formula	space group	system	method	remark	volume [A^3/atom]	lab value
rhombohedral As	R-3m, no. 166	-	PBE+D3	-	20.1	As (Cmce): volume 22.13 Å³/atom (diffraction)
monoclinic MgZn5O6	Cm, no. 8	biaxially strained by +2.4% in the (001) plane	MACE-MPA-0 (machine-learned potential)	-	12.7	-
orthorhombic ZrAs2	Pnma, no. 62	-	PBE	-	19.4	volume 18.87 Å³/atom (diffraction)
ilmenite-type SnMnO3	R-3	-	PBEsol	not the ground state	12.0	volume 12.02 Å³/atom (diffraction)
tetragonal HfZrGa6	I4mm, no. 107	-	PET-OMat-S (machine-learned potential)	-	17.4	-
hexagonal Ge3Si	P6_3mc, no. 186	-	Tersoff (force field)	-	21.9	-
trigonal Ti3CN2	P-3m1, no. 164	biaxially strained by +1.6% in the (0001) plane	PBEsol	-	9.7	-
V2W2CN3	Pmm2	+2% biaxial strain in the (001) plane	PBEsol	-	9.6	-